First-principles data

## Co4Pd3 (I4/mmm)
PET-OMat-S (machine-learned potential) results
formation energy: 0.02 eV per atom

## RuP (ruthenium monophosphide) (Pnma), at a pressure of 4 GPa
DFT (r2SCAN) results
lattice constant a: 5.495 Å
lattice constant b: 3.144 Å
lattice constant c: 6.122 Å
density: 8.292 g/cm³
mean distance to the nearest neighbour: 2.325 Å
shortest distance from P to its first shell of neighbours: 2.325 Å
experiment: RuP (Pnma) at ambient pressure: density 8.194 g/cm³ (x-ray); RuP (orthorhombic Pnma): a = 5.524, c = 6.128 Å (300 K, powder XRD, on the paper's own axes)

## C5H11NO5 (Cc), at 2 GPa
HSE06+D3 results
calculated band gap: 6.90 eV

## Mn3Sn2Se2 (R-3m), no spin
DFT (PBEsol) results
density of states within about 0.4 eV of the Fermi level: 1.643 states/eV per atom
energy relative to the ferromagnetic start: 413.0 meV per Mn atom

## Ga2Al2PAs3 (P3m1), [0001] axis strained uniaxially by -1%
GFN1-xTB (tight binding) results
volume: 22.5 Å³ per atom

## Ti2Fe2Rh2GaAl (P-4m2)
hybrid DFT (HSE06) results
formation energy: -0.67 eV per atom

## Mo2TaNbAs6 (Cm)
DFT (r2SCAN) results
volume: 18.5 Å³ per atom

## ZrTaNb (P3m1)
DFT (PBEsol) results
calculated band gap: 0.00 eV

## Ag2Sn5 (C2/m)
WC results
density of states within about 0.2 eV of the Fermi level: 0.437 states/eV per atom

## Y2PbC (P63/mmc), on the lattice of Y2SnC
SevenNet-l3i5 (machine-learned potential) results
elastic constant C44: 45.60 GPa
Poisson's ratio (Hill average): 0.286
longitudinal speed of sound in a polycrystal: 4.444 km/s
transverse speed of sound in a polycrystal: 2.434 km/s
elastic Debye temperature: 287.3 K

## hexagonal tungsten disilicide (P6222)
DFT (r2SCAN) results
volume: 13.4 Å³ per atom
experiment: WSi2 (I4/mmm): volume 13.48 Å³/atom (diffraction)

## Zr6RuRh (I4/mmm)
DFT (PBEsol) results
lowest optical phonon at the zone centre (negative if imaginary): 101.6 cm⁻¹

## FeRuGa (Amm2)
hybrid DFT (HSE06) results
magnetic moment: 1.26 μB per atom

## BaRhO6I (P312), at 5 GPa
DFT (r2SCAN) results
remark: doubtful: two programs disagree under PBEsol
electron effective mass: 1.21 electron masses

## VHfS2Se2 (C2/m)
PBEsol+DMFT results
largest lasting moment of a d shell in the paramagnet: 0.989 μB
largest instantaneous moment of a d shell: 1.971 μB
mass enhancement of the quasiparticles: 1.887

## Mn4Se3S (P-43m)
DFT (LDA) results
remark: not the ground state
density of states within about 0.2 eV of the Fermi level: 0.690 states/eV per atom
spin polarisation near the Fermi level: -33.07 %
largest spin moment on one atom: 3.970 μB